sX-LDA predicts that beta-HgS [F-43m] (-1.2% uniaxial strain along [111]) has a volume of 25.4 Å³ per atom. In the lab, unstrained HgS (F-43m) shows a volume of 25.05 Å³/atom (diffraction).
MACE-MPA-0 (machine-learned potential) predicts that As1 Co1 La1 [I4_1md, No. 109] has a volume of 20.3 Å³ per atom.
HISS predicts that Ca1 Ge1 Pd2 Si1 [P4/nmm, No. 129] has a volume of 18.1 Å³ per atom.
OFR2 gives Ag1 Au1 Pd2 Sn4 [P-3m1, No. 164] (uniaxially strained by +1.5% along [0001]) a density of states within about 0.2 eV of the Fermi level of 0.354 states/eV per atom and a uniaxial stress, positive in tension of 1.361 GPa.
OFR2 predicts that C1 Si1 Ti3 [Pm-3m, No. 221] has a formation energy of -0.64 eV per atom.
PBEsol predicts that gray tin (tin) ([001], [110] shear strain component = +3%) has a density of states within about 0.2 eV of the Fermi level of 0.078 states/eV per atom, an energy relative to the unstrained cell of 2.165 meV/atom and a shear stress of 0.719 GPa.
SevenNet-l3i5 (machine-learned potential) gives Au2Ag3 [R-3m] a shear modulus (Hill average) of 19.17 GPa, a Young's modulus (Hill average) of 54.47 GPa, an elastic constant C11 of 143.2 GPa, an elastic constant C12 of 104.3 GPa, an elastic constant C13 of 94.72 GPa and an elastic constant C33 of 151.6 GPa.
PET-OMat-S (machine-learned potential) predicts that Co2 Pd1 Si3 Ti3 [Cm, No. 8] has a bulk modulus of 138 GPa.
r2SCAN gives Ge2 Mo1 Zr2 [P4/mbm, No. 127] a density of 7.878 g/cm³, a mean distance to the nearest neighbour of 2.625 Å, a lattice constant a of 6.827 Å, a lattice constant c of 3.832 Å and a mean distance from the Zr site to its 6 nearest neighbours of 2.791 Å.
TPSS predicts that B3 In1 N4 [Amm2, No. 38] has a theoretical smallest direct gap of 0.507 eV.
PBEsol predicts that Ta2GaC MAX phase (+2% (0001) biaxial strain) has a density of states within about 0.2 eV of the Fermi level of 0.406 states/eV per atom, an energy relative to the unstrained cell of 9.470 meV/atom and a mean in-plane stress, positive in tension of 5.518 GPa.
AM05 predicts that Fe3 Mn1 S4 [P-42m, No. 111] (lattice parameters set to MnFe3Se4 values) has a magnetic moment of 0.15 μB per atom.